DFT (r2SCAN) run on Ag-Au-Bi compound Ag4Au2Bi in Cmcm, orthorhombic finished: volume = 19.7 Å³/atom
r²SCAN+rVV10 run on LiYMg18Se20 in P3m1 finished: volume = 20.7 Å³/atom
hybrid DFT (HSE06) run on MoGeAs in C2/m, monoclinic finished: volume = 16.6 Å³/atom
vdW-DF-cx run on Sb2Te5 in R-3m, rhombohedral finished: volume = 30.5 Å³/atom
r²SCAN+rVV10 run on Zn2PdO3 in Immm finished: volume = 12.2 Å³/atom
hybrid DFT (HSE06) run on magnesium zinc oxide (MgZn2O3) in Imm2, orthorhombic finished: volume = 11.9 Å³/atom
DFT (r2SCAN) run on Cs4Mg3Br4Cl6 in Cmce finished: volume = 32.2 Å³/atom
r²SCAN+rVV10 run on Mn2BaOTe2 in Imm2, orthorhombic finished: volume = 27.5 Å³/atom
r²SCAN+rVV10 run on YAg3Se3 in P-1 finished: volume = 23.6 Å³/atom
DFT (r2SCAN) run on Ni2B in I4/mcm finished: volume = 8.5 Å³/atom; vs measured: volume = 8.82 Å³/atom (diffraction)
hybrid DFT (HSE06) run on arsenic(V) oxide in C2/c, monoclinic finished: volume = 11.5 Å³/atom; vs measured: As2O5 (P212121): volume = 12.07 Å³/atom (diffraction)
r²SCAN+U run on tantalum vanadium oxide (TaVO5) in P2_1/c, monoclinic finished: volume = 16.3 Å³/atom; vs measured: TaVO5 (Pnma): volume = 16.19 Å³/atom (diffraction)
r²SCAN+U run on potassium gallium vanadium oxide (KGaV2O7) in P2_1/c, monoclinic finished: volume = 13.8 Å³/atom
DFT (r2SCAN) run on NbTiO3N in Imm2, orthorhombic finished: volume = 12.3 Å³/atom
DFT (r2SCAN) run on ordered Ga1.5Al1.5O4 in R3m, rhombohedral finished: volume = 10.9 Å³/atom
DFT (r2SCAN) run on radium bismuth oxide (Ra2BiO4) in I4/mmm, tetragonal finished: volume = 19.3 Å³/atom
DFT (r2SCAN) run on magnesium cobalt copper hydride (Mg7Co4CuH24) in R3m, rhombohedral finished: volume = 7.2 Å³/atom
r²SCAN+rVV10 run on Zn2Mg2SrBaP4 in P2_1/m, monoclinic finished: volume = 21.8 Å³/atom
r²SCAN+U run on MnAlBO4 in Pnma finished: volume = 9.3 Å³/atom
r²SCAN+U run on sodium copper gold oxide (Na3Cu2AuO6) in C2/m, monoclinic finished: volume = 12.1 Å³/atom
DFT (r2SCAN) run on Mo-Re compound Mo3Re5 in R32, rhombohedral finished: volume = 15.2 Å³/atom
DFT (r2SCAN) run on magnesium cobaltite in R3m, rhombohedral finished: volume = 9.6 Å³/atom
SCAN run on bismuth iridate in Fd-3m, cubic finished: volume = 12.5 Å³/atom
r²SCAN+U run on calcium vanadium oxide (Ca5VO6) in C2/m, monoclinic finished: volume = 13.1 Å³/atom
r²SCAN+rVV10 run on RhSiSe in P2_1/c, monoclinic finished: volume = 17.0 Å³/atom
DFT (r2SCAN) run on magnesium niobium oxide (MgNb6O16) in Pm, monoclinic finished: volume = 11.8 Å³/atom
r²SCAN+rVV10 run on hafnium silicon telluride in P4/nmm, tetragonal finished: volume = 22.1 Å³/atom; vs measured: volume = 21.84 Å³/atom (diffraction)
DFT (r2SCAN) run on scandium magnesium boride (Sc2MgB6) in Pmma, orthorhombic finished: volume = 9.9 Å³/atom
r²SCAN+rVV10 run on rhodium telluride (RhTe3) in P2_1/c, monoclinic finished: volume = 25.5 Å³/atom
DFT (r2SCAN) run on ordered Hg0.5Cd0.5Te in R3m, rhombohedral finished: volume = 35.5 Å³/atom
DFT (r2SCAN) run on cinnabar (mercuric sulfide) finished: volume = 25.4 Å³/atom; vs measured: volume = 23.55 Å³/atom (diffraction)
r²SCAN+D4 run on zinc diselenite in C2/c, monoclinic finished: volume = 13.1 Å³/atom